First-principles data

tetragonal LaGeAl3 (space group I4mm, #107) by r2SCAN meta-GGA → ρ(300 K) 22 μΩ cm
hexagonal Nb4AuZnC2 (space group P-6m2, #187) by DFT (PBEsol) → ρ(300 K) 38 μΩ cm
monoclinic Ti3NbAl4 (space group C2, #5) by DFT (PBEsol) (remark: doubtful) → ρ(300 K) 134 μΩ cm
tetragonal Mg2CuSn (space group P4/mmm, #123), using the Mg2AuSn cell parameters by r2SCAN meta-GGA (remark: doubtful) → ρ(300 K) 11 μΩ cm
hexagonal Mo2BSn (space group P63/mmc, #194) by DFT (PBEsol) → ρ(300 K) 32 μΩ cm
orthorhombic TiV2Si6 (space group C222, #21), using the TiNb2Si6 cell parameters by DFT (PBEsol) → ρ(300 K) 25 μΩ cm
MgLaNi4 (space group F-43m) by DFT (PBEsol) → ρ(300 K) 26 μΩ cm
trigonal NiRu2Al3 (space group P-3m1, #164) by DFT (PBEsol) → ρ(300 K) 4 μΩ cm
Mg2Sc6C (space group Fm-3m), on the lattice of Mg2Sc6O by DFT (PBEsol) (remark: doubtful) → ρ(300 K) 148 μΩ cm
tetragonal TiV5Sb2 (space group P-4m2, #115) by DFT (PBEsol) (remark: doubtful) → ρ(300 K) 138 μΩ cm
hexagonal Ti6InSn (space group P-6m2, #187), using the Ti6InGe cell parameters by r2SCAN meta-GGA → ρ(300 K) 82 μΩ cm
orthorhombic AuAs (space group Cmcm, #63) by DFT (PBEsol) → ρ(300 K) 19 μΩ cm
tetragonal Sc3In2Al (space group P4/mmm, #123) by DFT (PBEsol) → ρ(300 K) 30 μΩ cm
rhombohedral Mo2C (space group R-3m, #166) by DFT (PBEsol) → ρ(300 K) 13 μΩ cm [measured: Mo2C (hexagonal, P63/mmc): resistivity 100 μΩ cm]
TaTiC2 (space group Pmmn) by r2SCAN meta-GGA → ρ(300 K) 16 μΩ cm
HfPt2Cu (space group P4/mmm) by DFT (PBEsol) → ρ(300 K) 25 μΩ cm
hexagonal Ti6Si2P (space group P-62m, #189), using the Ti6Ga2P cell parameters by r2SCAN meta-GGA → ρ(300 K) 34 μΩ cm
PdCu (space group R-3m) by r2SCAN meta-GGA → ρ(300 K) 3 μΩ cm [measured: PdCu (Pm-3m): resistivity 5.48 μΩ cm (polycrystal, 295 K, resistometry)]
tetragonal ordered Ti0.25Hf0.25Zr0.5 (space group P4/mmm, #123) by DFT (PBEsol) → ρ(300 K) 38 μΩ cm
orthorhombic W2RuAg (space group Cmmm, #65) by DFT (PBEsol) → ρ(300 K) 16 μΩ cm
cubic ScAgZnAl (space group F-43m, #216) by r2SCAN meta-GGA → ρ(300 K) 12 μΩ cm
tetragonal BaAu2Ga2 (space group I4/mmm, #139) by DFT (PBEsol) → ρ(300 K) 29 μΩ cm
trigonal LaTaNi2Ge2 (space group P-3m1, #164) by r2SCAN meta-GGA → ρ(300 K) 69 μΩ cm
tetragonal Ba2Al7Ge (space group P-4m2, #115) by r2SCAN meta-GGA → ρ(300 K) 24 μΩ cm
cubic TaMo7 (space group Im-3m, #229) by DFT (PBEsol) → ρ(300 K) 5 μΩ cm
YZr3 (space group Pmm2) by r2SCAN meta-GGA → ρ(300 K) 59 μΩ cm
hexagonal SrPt3Al2 (space group P6/mmm, #191) by DFT (PBEsol) → ρ(300 K) 10 μΩ cm
hexagonal Zr2GaC (space group P63/mmc, #194) by r2SCAN meta-GGA (remark: doubtful) → ρ(300 K) 29 μΩ cm
orthorhombic Mo5RuRhAl (space group Pmm2, #25) by DFT (PBEsol) → ρ(300 K) 47 μΩ cm
hexagonal Zr3MoC2N2 (space group P-6m2, #187) by DFT (PBEsol) → ρ(300 K) 38 μΩ cm
monoclinic TiAl2 (space group P21/m, #11) by r2SCAN meta-GGA → ρ(300 K) 34 μΩ cm
hexagonal Mo2GaC (space group P-6m2, #187) by r2SCAN meta-GGA → ρ(300 K) 30 μΩ cm